DFT results

1. SiTeS(100) (P21/c): r2SCAN meta-GGA surface energy γ 0.03 J m⁻²
2. ZnO2 (Pa-3): r2SCAN meta-GGA computed band gap 2.88 eV [lab value: ZnO2 (Pa-3): band gap = 4.6 eV (nanostructure, optical absorption)]
3. MgAlBO4 (Pnma): r²SCAN+rVV10 computed band gap 7.17 eV
4. CdZnGe2P4 (I-4): a thermal average over PBEsol's bands (fitted to HSE06's, with spin-orbit coupling) m*_h,cond (HSE06 bands) 0.482 m₀
5. Cd2SnGeP4 (I-4): r2SCAN meta-GGA formation energy -0.17 eV atom⁻¹
6. TbScGe (I4/mmm): DFT (PBEsol) volumetric mass density 6.79 g/cc, energy relative to competing phases 8 meV per atom, density of states at the Fermi level 1.28 per eV per atom
7. Cd3Te2Se (Imm2), temperature: 600, bands: hse06, carriers: holes, doping: 19: AMSET without the carriers' screening of phonons (r²SCAN's bands fitted to HSE06's, with spin-orbit coupling) AMSET hole drift mobility at T = 600 K 18 cm²/(V s), AMSET hole mobility along the second-best axis at 600 K 16 cm²/(V s), relative contribution of polar optical phonons to hole scattering in the pure crystal at 600 K 94 %, Fröhlich scattering rate for holes in the pristine material at 600 K 151.7 per ps, μ_p from AMSET at 600 K and 10¹⁹ holes/cm³ 15 cm²/(V s), σ (p = 10¹⁹ cm⁻³, 600 K, AMSET) 25 S/cm
8. GaAl3N4 (Pm), (001) surface: r2SCAN meta-GGA surface energy γ 2.17 J m⁻²
9. LiZr3Te6 (P-3m1): the Boltzmann equation for a metal (r²SCAN, scaled by Ziman's formula, with PBEsol's spin-orbit correction) phonon-limited resistivity at 77 K from the Ziman formula (r2SCAN, including any spin-orbit correction) 29.24 μΩ-cm
10. BaSn3O4(11-20) (R3m): r2SCAN meta-GGA surface energy γ 0.15 J m⁻²
11. TaIr8 (I4/mmm): the Boltzmann equation for a metal (r²SCAN, scaled by Ziman's formula, with PBEsol's spin-orbit correction) phonon-limited resistivity at 77 K from the Ziman formula (r2SCAN, including any spin-orbit correction) 3.72 μΩ-cm
12. LaCoGe3 (I4mm): r2SCAN meta-GGA volumetric mass density 7.39 g/cc, energy relative to competing phases -42 meV per atom, density of states at the Fermi level 0.36 per eV per atom